Task: estimate the r2SCAN result for intermetallic NiPt (space group I4/mmm).
Answer: partial DOS of Ni 3d states at E_F per eV and Ni atom 0.93 and partial DOS of Pt 5d states at E_F per eV and Pt atom 0.59

Task: estimate the r2SCAN result for the sodium silver zirconium fluoride NaAgZr2F11 (space group P-1).
Answer: second-order elastic constant C44 26.2 GPa, second-order elastic constant C55 29.0 GPa, second-order elastic constant C66 33.2 GPa, second-order elastic constant C14 1.2 GPa, second-order elastic constant C15 -1.0 GPa and second-order elastic constant C16 -2.8 GPa

Q: What does r2SCAN + spin-orbit coupling give for BaSO4-type NaBH4?
A: The valence-band spin splitting is 0.00 meV, the spin-splitting parameter α of the valence band is 0.00 eV Å, the spin splitting of the conduction band is 0.00 meV and the coefficient α of the linear-in-k spin splitting in the conduction band is 0.00 eV Å.

Task: estimate the r2SCAN result for CaPuO2Br (space group P2_1/m).
Answer: net spin moment 0.00 μB per atom

Q: What does r2SCAN give for the scandium iridium indium silicide Sc2Ir5InSi2 (space group P4/mbm)?
A: The shear elastic modulus is 106 GPa, the Young's modulus E is 273 GPa, the Poisson coefficient is 0.28, the crystal density is 12.9 g/cm3, the modulus of hydrostatic compression is 209 GPa and the universal anisotropy index (5G_V/G_R + K_V/K_R − 6) is 0.05.

Q: What does r2SCAN+rVV10 give for alpha-PtO2 (space group P-3m1)?
A: The K_0 is 100 GPa.
In the lab, PtO2 (Pa-3) shows a bulk modulus of 314 GPa.

Q: What does r2SCAN give for the barium yttrium fluoride BaY3F11 (space group Pmma)?
A: The effective mass of electrons is 0.69 m₀.

Task: estimate the r2SCAN result for the vanadium silicide V5Si (space group Cmmm).
Answer: enthalpy of formation -0.25 eV per atom

Task: estimate the r2SCAN result for Sr4Rh2Ga3 (space group C2/m).
Answer: interband part of Im ε(ω) at a photon energy of 3 eV 7.9 and interband part of Im ε(ω) at a photon energy of 5 eV 4.1

Q: What does r2SCAN give for the vanadium carbide V2C (space group Pnma)?
A: The abs. cross section per particle volume (small sphere in water, 400–700 nm) is 11 μm²/μm³ and the abs. cross section per particle volume (small sphere in water, 700–1350 nm) is 3.9 μm²/μm³.

Q: What does HSE06 give for Li2CeAmMo4O16 (space group P-4)?
A: The calculated energy gap is 1.89 eV.

Q: What does r2SCAN give for intermetallic Mn2Rh3Ir3 (space group Pmmm)?
A: The volume per atom is 13.8 Å3/atom.